| crystal | symmetry | case | theory | remark | result | experiment |
|---|---|---|---|---|---|---|
| 4H-barium germanate(10-12) surface | - | - | r2SCAN | - | VBM depth below vacuum 5.19 eV | - |
| Mg2ZnTe3O12 | P-31m | - | HSE06 | - | magnetic moment 0.00 μB/atom | - |
| CuMg2InSe4 | Cm | - | r²SCAN+rVV10 | - | elongation of the equilibrium morphology 1.2; flatness of the minimum-surface-energy crystal shape 1.07; degree of sphericity of the equilibrium crystal habit 0.94 | - |
| Sc8ThGe2S8 | C2 | - | r2SCAN | - | density ρ 4.30 g/cm3; ΔE vs. competing phases 37 meV/atom; cohesive energy per atom 5.56 eV per atom; electronic DOS g(E_F) 0.36 per eV per atom | - |
| Ge3O5(OH)2 | C2 | - | r²SCAN+rVV10 | - | formation energy -1.66 eV per atom | - |
| AlSi4C4N(010) surface | Cmc21 | - | the study of adsorption in HSE06 (starting from r²SCAN's structures) | - | E_ads(O) from HSE06 0.31 eV; E_ads(S) from HSE06 -0.93 eV; HSE06 adsorption energy difference ΔE_O* − ΔE_S* 1.24 eV | - |
| full-Heusler Co2MnAl | - | - | r2SCAN | - | largest atomic magnetic moment 2.86 μB; saturation magnetization 1.06 T; unsigned degree of spin polarisation at E_F 37 %; E(lowest non-FM order) − E(FM) 40 meV per magnetic atom | saturation magnetisation 0.988 T (bulk) |
| Sr3LaAlNb4SiO14 | P21 | - | r2SCAN | - | ΔE vs. competing phases 26 meV/atom | - |
| Li2Co5O10 | C2/m | - | r2SCAN | - | largest atomic magnetic moment 0.75 μB; saturation magnetization 0.00 T; E(lowest non-FM order) − E(FM) -6 meV per magnetic atom | - |
| MgRhCuCdSb2(11-1) surface | Cc | - | RPBE | - | energy of hydrogen adsorption with the revised Perdew–Burke–Ernzerhof (RPBE) functional -0.17 eV | - |
| BaNd4Os5Si15(110) surface | I4 | - | r2SCAN | - | vacuum work function 3.64 eV | - |
| YSc3O6 | P21/m | - | r2SCAN | - | bulk modulus 182 GPa | - |
| Ca2SnAsS6O24 | R3 | - | r²SCANh | - | calculated minimum direct band gap 2.70 eV; density ρ 2.88 g/cm3 | - |
| BaCaGa4O8 | Imm2 | - | r2SCAN | - | calculated band-gap energy 3.79 eV | - |
| Cs3Sc8Zr4O8N8 | P321 | - | r²SCAN+rVV10 | - | magnetic moment 0.00 μB/atom | - |
| LiCd2Zn2AlS6 | P1 | gap: HSE06, wavelength: 589, thickness: 500 | r²SCAN with independent particles and HSE06's gap | - | polarization-dependent absorption edge shift 0.19 eV; abs. coeff. (589 nm) 0.00 per μm; photovoltaic efficiency limit for an absorber thickness of 500 nm 1.8 %; independent-particle electronic dielectric constant 4.84; Abbe value 18.8 | - |
| α-vanadium(V) oxide | - | - | G0W0 from r²SCAN | - | calculated E_g,dir − E_g (G0W0, no excitonic effects) 0.32 eV | - |
| CuTa12Mo11O48 | Cmmm | - | r²SCAN+U | - | density ρ 7.85 g/cm3; ΔE vs. competing phases 40 meV/atom | - |
| Cu2Mo4O13 | P-1 | - | r2SCAN | - | mean atomic volume 14.6 A^3/atom | - |
| NaGaTe2 | P3m1 | - | r²SCAN+rVV10 | - | magnetic moment 0.00 μB/atom | - |
| zinc indium selenide | Fd-3m | - | r²SCAN+rVV10 | - | formation energy -0.71 eV per atom | - |
| WSe | P63/m | (11-20) surface | r2SCAN | - | vacuum work function 5.44 eV | - |
| NaMn5Ir4As | P4/nmm | - | r2SCAN | - | mean atomic volume 15.2 A^3/atom | - |
| cassiterite (tin dioxide) | - | - | G0W0 with spin-orbit coupling | - | calculated band-gap energy 3.41 eV | band gap 3.6 eV (300 K, optical) |
| In2SiO5 | Pnnm | - | r²SCAN+rVV10 | - | magnetic moment 0.00 μB/atom | - |
| L21 Rh2TiSn(221) surface | - | - | r2SCAN | - | vacuum work function 3.89 eV | - |
| Ti12Si17As7 | Amm2 | - | r2SCAN | - | formation energy -0.61 eV per atom | - |
| BiAsS3 | Pnma | - | r²SCAN+rVV10 | - | formation energy -0.27 eV per atom | - |
| Ba24AuIn16P31 | P1 | - | r2SCAN | - | mean atomic volume 30.5 A^3/atom | - |
| CaBePH | P4/nmm | - | HSE06 | or more | m_h* in the heaviest direction (HSE06) 50 m₀ | - |
| YScS3 | Fddd | - | r2SCAN | - | density ρ 3.26 g/cm3; ΔE vs. competing phases 49 meV/atom; cohesive energy per atom 5.65 eV per atom | YScS3 (orthorhombic, Pna21): density 3.63 g/cm³ (single crystal, X-ray density) |
| Sc6Ir7Ga16 | Fm-3m | - | r2SCAN | - | density ρ 9.63 g/cm3; ΔE vs. competing phases 58 meV/atom; cohesive energy per atom 4.82 eV per atom; electronic DOS g(E_F) 0.52 per eV per atom | - |